rhombohedral In2V3Cl8 [R-3m, #166]
functional: r2SCAN+rVV10
formation energy per atom: -1.49 eV/atom

CsLiB2C14 [P2/m]
functional: r2SCAN
crystal density: 2.52 g/cc
energy relative to competing phases: 13 meV/atom
cohesive energy of the solid: 6.87 eV/atom

cubic La4MgNi (111) [F-43m, #216], spin-restricted
functional: r2SCAN
surface formation energy: 0.82 J m⁻²

monoclinic Ag15Pd2Ir15S32 [P2, #3]
functional: r2SCANh
total magnetic moment per atom: 0.00 μ_B/atom

orthorhombic Ta3O7Br [Cmcm, #63], zirconium substitutional on tantalum
functional: the study of a defect (r2SCAN+rVV10, against HSE06's band edges, with one trapped carrier's self-interaction removed)
formation energy of the defect with the Fermi level at mid-gap, under growth conditions that favour it: 1.68 eV

trigonal FeCo2Pt6 (0001) [P-31m, #162]
functional: r2SCAN
surface formation energy: 0.99 J m⁻²

hexagonal YMn3O5 [P6_3/mmc, #194]
functional: r2SCAN
formation energy per atom: -2.51 eV/atom

27H-silicon carbide [P3m1, #156]
functional: r2SCAN
volume: 10.4 Å³ per atom
measured: SiC (R3m): volume 10.35 Å³/atom (diffraction)

trigonal Pt2Ti5N4 [P-3m1, #164]
functional: LDA
formation energy per atom: -1.75 eV/atom

ZrNbC2 [R-3m]
functional: r2SCAN
total magnetic moment per atom: 0.00 μ_B/atom

monoclinic Bi2MgO4 [P2_1/c, #14]
functional: r2SCAN+rVV10
shear modulus G: 24 GPa
Young's modulus: 62 GPa

rhombohedral Sc5Ti4N7 [R-3m, #166]
functional: r2SCAN
total magnetic moment per atom: 0.00 μ_B/atom